Computed values

hexagonal diamond Sn (P63/mmc) | PBEsol | V/N: 34.8 Å^3/atom; vs experiment: Sn (I41/amd): volume = 27.06 Å³/atom (298 K, diffraction)
orthorhombic MgSiN2 (Pna21) | PET-MAD-S 1.6+D3(BJ) (machine-learned potential) | V/N: 10.5 Å^3/atom
Mn4Se3Te (Amm2) | PBE+D3(BJ) | V/N: 18.9 Å^3/atom
MgAg (#166) | EAM (force field) (remark: doubtful: it relaxed to a cell whose proportions differ from the given one's by over 8%) | V/N: 19.5 Å^3/atom; vs experiment: MgAg (Pm-3m): volume = 18.16 Å³/atom (diffraction)
MgLiBi (F-43m) | PBE | V/N: 23.5 Å^3/atom
ordered CdS0.2Te0.8 (#160) | Stillinger-Weber (force field) | V/N: 32.0 Å^3/atom
MoWO6 (P4mm) | PBE | V/N: 14.5 Å^3/atom
PdTaNbSe6 (#8) | rVV10 | V/N: 23.0 Å^3/atom
silver tetrathiophosphate (Ag3PS4) (#31) | PBEsol | V/N: 20.6 Å^3/atom; vs experiment: volume = 21.32 Å³/atom (diffraction)
indium orthotantalate (InTaO4) (#36) | MACE-MPA-0 (machine-learned potential) (remark: doubtful: it relaxed to a cell whose proportions differ from the given one's by over 8%) | V/N: 13.7 Å^3/atom; vs experiment: InTaO4 (P2/c): volume = 11.98 Å³/atom (diffraction)
Ba3PbS2O10 (#8) | PW91 | V/N: 17.8 Å^3/atom
KLiHfN2 (#115) | PET-OMat-S (machine-learned potential) | V/N: 17.5 Å^3/atom
BiSb3 (#160) | PET-OMAD-S (machine-learned potential) | V/N: 31.0 Å^3/atom
yttrium oxyselenide (Y2O2Se) (#164) | PET-OMAD-S (machine-learned potential) | V/N: 16.8 Å^3/atom
tetragonal CuZr2 | PBEsol | V/N: 18.7 Å^3/atom; vs experiment: volume = 19.33 Å³/atom (diffraction)
NiAs-type SnCu (#194) | PBEsol | V/N: 18.3 Å^3/atom; vs experiment: volume = 19.33 Å³/atom (diffraction)